Within DFT (PBE), N substituting for C in YTaC2 (R-3m) (1 in 14) is found to have an a-axis lattice constant of 3.299 Å, a lattice parameter c of 16.73 Å, an average distance from the dopant site to its 6 nearest neighbors of 2.373 Å and a ΔV_atom/V_atom of -0.411 %.
Within DFT (PBE), a (001) film of ZrGeO₄ (~11 Å thick) is found to have an a-axis lattice constant of 4.913 Å, a cell length b of 4.913 Å, a mean nearest-neighbor separation of 1.857 Å and a separation of the outermost nuclei along the surface normal of 9.825 Å.
Within DFT (PBE), Ga on the Si site in ordered Si₀.₅Ge₀.₅ (C2/c) (1 of 16 replaced) is found to have an a-axis lattice constant of 7.953 Å, a cell length b of 7.924 Å, a lattice parameter c of 6.892 Å, an average distance from the dopant site to its 4 nearest neighbors of 2.446 Å and a ΔV_atom/V_atom of 0.657 %.
Within DFT (PBEsol), B on the Si site (site 1 of 2) in NbTaSi₂C₄ (P3m1) (1 of 8 replaced) is found to have an a-axis lattice constant of 3.172 Å, a lattice parameter c of 10.93 Å, an average distance from the dopant site to its 4 nearest neighbors of 1.777 Å and a ΔV_atom/V_atom of -2.018 %.
Within DFT (PBEsol), Bi on the Zr site in TiZrPb₂O₆ (P4mm) (1 of 4 replaced) is found to have an a-axis lattice constant of 3.986 Å, a lattice parameter c of 8.658 Å, an average distance from the dopant site to its 5 nearest neighbors of 2.145 Å and a ΔV_atom/V_atom of 2.500 %.
Within DFT (PBEsol), MoNbTiSi₆ (P2) is found to have an a-axis lattice constant of 4.692 Å, a cell length b of 6.493 Å and a lattice parameter c of 4.697 Å.
Si₄C₃Ge (Amm2) was studied in DFT (PBEsol), where its a-axis lattice constant equals 3.166 Å, its cell length b equals 6.678 Å and its lattice parameter c equals 9.469 Å.
CsYAg8 (C2/m) was studied in DFT (PBE), where its a-axis lattice constant equals 13.81 Å, its cell length b equals 4.704 Å, its lattice parameter c equals 9.077 Å, its theoretical density equals 6.393 g/cc, its mean nearest-neighbor separation equals 2.925 Å and its angle between the a and c axes of the conventional cell equals 107.1 deg.
Within DFT (PBEsol), Ni on the Fe site in rhombohedral FeBiO₃ (1 of 6 replaced) is found to have an a-axis lattice constant of 5.525 Å, a lattice parameter c of 13.52 Å, an average distance from the dopant site to its 6 nearest neighbors of 2.021 Å and a ΔV_atom/V_atom of -1.524 %.
Sb on the Sn site (site 4 of 4) in Sn₄GeSeTe₄ (Cm) (1 of 12 replaced) was studied in DFT (PBEsol), where its a-axis lattice constant equals 7.489 Å, its cell length b equals 4.277 Å, its lattice parameter c equals 18.23 Å, its average distance from the dopant site to its 6 nearest neighbors equals 3.105 Å and its ΔV_atom/V_atom equals -0.410 %.
NbHfC₂ (P4/mmm) was studied in r2SCAN meta-GGA, where its a-axis lattice constant equals 3.225 Å, its lattice parameter c equals 4.537 Å, its theoretical density equals 10.40 g/cc, its mean nearest-neighbor separation equals 2.268 Å and its shortest interatomic distance d_min equals 2.268 Å.
Ga on the Zn site (site 2 of 3) in 9R-ZnS (with 16.7% gallium) was studied in DFT (PBE), where its a-axis lattice constant equals 3.868 Å, its lattice parameter c equals 29.03 Å, its average distance from the dopant site to its 4 nearest neighbors equals 2.494 Å and its ΔV_atom/V_atom equals 3.798 %.
Within DFT (PBEsol), Ga3AlO6 (R3) is found to have an a-axis lattice constant of 4.940 Å, a lattice parameter c of 13.32 Å, a theoretical density of 5.877 g/cc, a mean nearest-neighbor separation of 1.905 Å and an average distance d_avg from Ga to the 6 nearest atoms of 2.002 Å.
Within DFT (PBEsol), tarbuttite (HZn₂PO₅) is found to have an a-axis lattice constant of 5.503 Å, a cell length b of 5.673 Å, a lattice parameter c of 6.518 Å, a theoretical density of 4.156 g/cc, a mean nearest-neighbor separation of 1.518 Å and an average distance d_avg from P to the 4 nearest atoms of 1.553 Å. Measurements on it find a = 5.554, b = 5.699, c = 6.473 Å (powder X-ray diffraction, on the paper's own axes) and a density of 4.14 g/cm³ (tarbuttite).
Mo substituting for Ru in RuCoAl2 (Fm-3m) (1 in 8) was studied in DFT (PBE), where its a-axis lattice constant equals 5.891 Å, its average distance from the dopant site to its 8 nearest neighbors equals 2.629 Å and its ΔV_atom/V_atom equals 1.110 %.
Within DFT (PBE), In₄NPAs₂ (P1) is found to have an a-axis lattice constant of 4.128 Å, a cell length b of 7.140 Å and a lattice parameter c of 7.175 Å.
Within PBE+D3(BJ), SnHf₂S₆ (C2/m) is found to have an a-axis lattice constant of 13.27 Å, a cell length b of 3.616 Å, a lattice parameter c of 8.539 Å, a theoretical density of 5.578 g/cc, a mean nearest-neighbor separation of 2.525 Å and an angle between the a and c axes of the conventional cell of 103.9 deg.
Within r2SCAN meta-GGA, Zn₂Mg₂S₃Se (P3m1) is found to have an a-axis lattice constant of 3.958 Å, a lattice parameter c of 12.92 Å, a theoretical density of 3.359 g/cc, a mean nearest-neighbor separation of 2.398 Å and a shortest interatomic distance d_min of 2.333 Å.
Within DFT (PBEsol), Al on the Hg site in stannite-type HgCu₂GeS₄ (+1.5% biaxial strain in the (001) plane, 1/4 doping) is found to have an a-axis lattice constant of 5.539 Å, a lattice parameter c of 10.19 Å, an average distance from the dopant site to its 4 nearest neighbors of 2.307 Å and a ΔV_atom/V_atom of -0.525 %.
Zn on the Ga site (site 3 of 5) in AlGa₅N₆ (Cm) (with 10% zinc) was studied in DFT (PBE), where its a-axis lattice constant equals 16.66 Å, its cell length b equals 3.201 Å, its lattice parameter c equals 5.233 Å, its average distance from the dopant site to its 4 nearest neighbors equals 2.030 Å and its ΔV_atom/V_atom equals 0.431 %.
Al₃GaN₂As₂ (R3m) was studied in DFT (PBEsol), where its a-axis lattice constant equals 3.497 Å and its lattice parameter c equals 36.09 Å.
Within DFT (PBEsol), Mn on the Co site in ordered Ta₀.₅Nb₀.₅Co₂ (F-43m) (1 of 16 replaced) is found to have an a-axis lattice constant of 6.648 Å, an average distance from the dopant site to its 6 nearest neighbors of 2.333 Å and a ΔV_atom/V_atom of 0.491 %.
Within DFT (PBEsol), N on the C site (site 6 of 8) in HfSi₇C₈ (Pm) (with 12.5% nitrogen) is found to have an a-axis lattice constant of 5.435 Å, a cell length b of 3.126 Å, a lattice parameter c of 10.23 Å, an average distance from the dopant site to its 4 nearest neighbors of 1.934 Å and a ΔV_atom/V_atom of -0.908 %.
Cu substituting for Ag (9-fold site) in Ag5O6I (R-3c) (1 in 10) was studied in DFT (PBEsol), where its a-axis lattice constant equals 5.804 Å, its lattice parameter c equals 33.01 Å, its average distance from the dopant site to its 9 nearest neighbors equals 2.607 Å and its ΔV_atom/V_atom equals 0.536 %.
Within DFT (PBEsol), lacunar spinel GaMo₄S₈ (F-43m) is found to have an a-axis lattice constant of 9.665 Å, a theoretical density of 5.223 g/cc, a mean nearest-neighbor separation of 2.315 Å and a shortest interatomic distance d_min of 2.282 Å. Experimentally, it has a = 9.73 Å (single crystal, X-ray diffraction).
Within DFT (PBEsol), alpha-NaS is found to have an a-axis lattice constant of 7.594 Å, a lattice parameter c of 5.267 Å, a theoretical density of 2.085 g/cc, a mean nearest-neighbor separation of 2.505 Å and an average distance d_avg from Na to the 6 nearest atoms of 2.868 Å. Experiment gives it a = 7.629, c = 5.394 Å (X-ray rotation and powder photographs) and a density of 2.01 g/cm³ (α, Na2O2 type).
Sn₄Si₄C₅Ge₃ (Pm) was studied in r2SCAN meta-GGA, where its a-axis lattice constant equals 6.364 Å, its cell length b equals 3.533 Å and its lattice parameter c equals 12.09 Å.
Within DFT (PBEsol), BiIn (P4/nmm) is found to have an a-axis lattice constant of 4.897 Å, a lattice parameter c of 4.871 Å, a theoretical density of 9.207 g/cc, a mean nearest-neighbor separation of 3.131 Å and a shortest interatomic distance d_min of 3.131 Å. As measured, it has a = 5.015 Å (tetragonal PbO (B10) type, X-ray diffraction).
Within DFT (PBE), In on the Sn site (site 1 of 3) in ordered Sn₀.₃₇₅Si₀.₁₂₅Ge₀.₅ (Cm) (1 of 12 replaced) is found to have an a-axis lattice constant of 15.70 Å, a cell length b of 4.292 Å, a lattice parameter c of 7.405 Å, an average distance from the dopant site to its 4 nearest neighbors of 2.671 Å and a ΔV_atom/V_atom of -0.261 %.
Within DFT (PBE), Mn on the Ti site (site 2 of 2) in TaTi₃Si₈ (C222) (1 of 6 replaced) is found to have an a-axis lattice constant of 8.248 Å, a cell length b of 8.557 Å, a lattice parameter c of 4.756 Å, an average distance from the dopant site to its 10 nearest neighbors of 2.622 Å and a ΔV_atom/V_atom of -2.062 %.
Within DFT (PBE), a sheet of Sc4SeTe5 is found to have an a-axis lattice constant of 3.874 Å, a cell length b of 14.84 Å, a mean nearest-neighbor separation of 2.812 Å, a separation of the outermost nuclei along the surface normal of 7.441 Å and an average distance d_avg from Te to the 3 nearest atoms of 2.914 Å.
ordered NiGe₀.₂₅Si₀.₇₅ (R3) was studied in r2SCAN meta-GGA, where its a-axis lattice constant equals 6.361 Å and its lattice parameter c equals 7.903 Å.